Calculated properties

r2SCAN+U gives CaZnMnF₆ in P3̄1c, no. 163 an electron effective mass of 0.54 mₑ.

r²SCAN gives La₃PdAg₂ in Cmmm, no. 65 (remark: metallic, and in good metals electrons carry most of the heat) a Pugh's ratio B/G of 4.11, a longitudinal sound velocity of 3.22 km s⁻¹, a transverse wave speed cT of 1.38 km s⁻¹, an average speed of sound of 1.56 km s⁻¹, a ΘD of 156 K and a glass limit of κ_lat of 0.37 W/m-K.

r²SCAN gives Ta₂Cr₃Al in R3̄m, no. 166 a DOS at EF of 0.56 per eV per atom.

r2SCAN+rVV10 gives KYPo₂ in R3̄m, no. 166 an average Bader charge of K of 0.78 e, an average Bader charge of Y of 1.82 e and an average Bader charge of Po of -1.30 e.

r²SCAN gives YRh₅InAs₂ in P4/mmm, no. 123 a free-carrier plasma energy without interband screening of 3.20 eV, a lowest of the three principal unscreened plasma energies of 2.79 eV, an energy of the lowest-lying plasmon of 13.54 eV, a plasmonic FOM (−Re ε/Im ε) at 633 nm of 0.28, a percentage of solar radiation absorbed by an opaque slab of 38 % and a daylight transmittance of a 10 nm film of 21 %.

r²SCAN gives Li2Ce2O2TeSe in P4mm a minimum cerium–oxygen bond distance d_min of 2.37 Å, a minimum lithium–selenium bond distance d_min of 2.56 Å and a minimum lithium–tellurium bond distance d_min of 2.73 Å.

r2SCAN+rVV10 shifted to the HSE06 gap predicts that InPaBr₆ in C2/m, no. 12 has a refractive index in the long-wavelength limit of 2.05, a clamped-ion dielectric permittivity ε(∞) of 4.22, a refractive index n (λ = 589 nm) of 2.19, a long-wavelength refractive-index anisotropy of 0.158, a Δn at 589 nm of 0.243 and a lowest photon energy with direct absorption coefficient α_dir ≥ 1 μm⁻¹ of 2.81 eV.

r²SCAN gives VMn₃P₄ in Pm, no. 6 a principal component of the electric field gradient at the vanadium site of -2.97 ×10²¹ V/m², a η of the EFG at V of 0.86, an absolute value of the nuclear quadrupole coupling constant of vanadium of 3.74 MHz and a V NQR frequency ν_NQR (highest line) of 0.737 MHz.

r²SCAN predicts that Sr3AgAl3Ge2 in P-62m has an electron occupation of the 4p subshell per germanium atom of 3.5 and a Ge 4p-band center vs. EF (occupied states) of -1.89 eV.

r²SCAN gives Y₄IrPd₂ in R3̄m, no. 166 a principal component of the electric field gradient at the palladium site of -4.06 ×10²¹ V/m², a η of the EFG at Pd of 0.00, an absolute value of the nuclear quadrupole coupling constant of palladium of 64.8 MHz and a Pd NQR frequency ν_NQR (highest line) of 19.4 MHz.

r²SCAN predicts that Tl₄PbCdO₈ in R3m, no. 160 has a volume per atom of 16.0 Å³/atom.

r²SCAN predicts that V₃Cr₃Ga₂ in Pmm2, no. 25 has a volume per atom of 13.5 Å³/atom.

r²SCAN predicts that LaScSi in P4/nmm, no. 129 (remark: metallic, and in good metals electrons carry most of the heat) has a Pugh's ratio B/G of 1.62, a longitudinal sound velocity of 5.07 km s⁻¹, a transverse wave speed cT of 2.95 km s⁻¹, an average speed of sound of 3.27 km s⁻¹, a ΘD of 331 K and a glass limit of κ_lat of 0.70 W/m-K.

r2SCAN+U gives LaPrCr₂O₈ in I4̄m2, no. 119 a volume per atom of 14.8 Å³/atom.

Measurements on C2H10MgN8O4 (P21/c) find a volume of 9.19 Å³/atom (173 K, diffraction). r2SCAN+rVV10 gives C2H10MgN8O4 in P21/c a volume per atom of 8.8 Å³/atom.

r²SCAN gives MnHC₂O₃ in P2₁/c, no. 14 a largest sphere-integrated spin magnetic moment of 4.15 μB and a ΔE (lowest non-altermagnetic order minus lowest altermagnetic order) of -12 meV per magnetic atom.